Simulation summary

HfZrO4 [P-4m2], +4.5% biaxial strain in the (001) plane | PET-OMat-S+D3(BJ) (machine-learned potential) | energy relative to the unstrained cell 73.79 meV/atom | mean in-plane stress, positive in tension 21.78 GPa
AlCoBi2O6 [Pmm2] | rev-vdW-DF2 (remark: not the ground state) | magnetic moment 0.4 μB per atom
h-boron nitride [P63/mmc], uniaxial strain ∥ [1-100]: +1.5%, transverse dimensions constant | rev-vdW-DF2 | mean distance to the nearest neighbour 1.457 Å | shortest distance from N to its first shell of neighbours 1.457 Å | longest distance from N to its first shell of neighbours 1.467 Å
Pb3ZrTi2O9 [Pmm2] | SCAN | theoretical smallest direct gap 2.664 eV
Zr2SrBaO6 [Imm2], -3% (010) biaxial strain | revPBE | electron effective mass 0.64 electron masses
TaNbO5 [Cm] | PBEsol | theoretical smallest direct gap 2.938 eV
wurtzite AlN [P63mc], +0.5% uniaxial strain along [1-100] | PBEsol | energy relative to the unstrained cell 0.241 meV/atom | uniaxial stress, positive in tension 1.583 GPa
Cu3PS4 [Pm] | rSCAN | density of states within about 0.4 eV of the Fermi level 0.422 states/eV per atom
Ru3ZrHfN5 [Imm2] | PBE | volume 11 Å³ per atom
SnGeSiO6 [P2] | PBE | electron effective mass 0.48 electron masses
SnHfS2Se2, 2D sheet | HSE06 | theoretical smallest direct gap 1.325 eV
cubic strontium titanium trioxide [Pm-3m] | PBE+U (remark: doubtful) | hole mass (harmonic mean over directions) 1.133 m_e
Ti4NbN5 [C2/m], -1% uniaxial strain along [100] | PBE | longest distance from Nb to its first shell of neighbours 2.186 Å | mean transverse strain 0.282 %
SnZrN2Cl2, 2D sheet | HSE06@PBE | theoretical smallest direct gap 2.868 eV
Sc2LaS4I [P4/mmm] | PET-MAD-S 1.6 (machine-learned potential) | volume 31 Å³ per atom
Mn2O3 [Ia-3] | PBEsol | largest spin moment on one atom 3.278 μB; vs expt.: Mn2O3 (Pbca): ordered moment = 4.2 μB (for Mn, 2 K, neutron powder diffraction)